Calculated properties

## Cd₃S₂Se (#156)
PW91 results
calculated min. direct gap: 0.641 eV

## α-tungsten(VI) oxide (#129)
GGA-PBE results
calculated min. direct gap: 0.626 eV
experiment: WO3 (P21/c): smallest direct gap 3.5 eV (direct optical gap, photoelectrochemical)

## NbBiCa₂O₆ (#38)
HSE06@PBE results
calculated min. direct gap: 4.528 eV

## ZnSiN2 (R3m)
r2SCAN+rVV10 results
calculated min. direct gap: 1.050 eV

## ordered W₀.₅Mo₀.₅SSe (#8), +3.6% [001] uniaxial strain
GFN1-xTB (tight binding) results
calculated min. direct gap: 1.336 eV
experiment: W0.5Mo0.5SSe (alloy, P63/mmc): optical gap 1.74 eV (nanostructure, UV-Vis absorbance)

## ZnCd₂Te₃ (#119)
WC results
calculated min. direct gap: 0.532 eV

## sodium germanate (Na₂GeO₃) (#36), at 10 gigapascals
AM05 results
calculated min. direct gap: 3.761 eV

## ordered Cd₀.₅Zn₀.₅SiS₃ (#146)
HSE06@PBE results
calculated min. direct gap: 2.470 eV

## wurtzite BP (P63mc), +1% biaxial strain in the (0001) plane
HSE06@PBE results
calculated min. direct gap: 3.532 eV
experiment: BP (F-43m): smallest direct gap 4.25 eV (film, photo- and electroreflectance)

## Al₃As₂Sb (#8)
PBEsol+D3(BJ) results
calculated min. direct gap: 0.584 eV

## NaLiGa2Se4 (C2221)
PBE+D3 results
calculated min. direct gap: 1.939 eV

## TiSi2O6 (C2), -1% biaxial strain in the (100) plane
HSE06+D3(BJ)-ATM results
calculated min. direct gap: 6.155 eV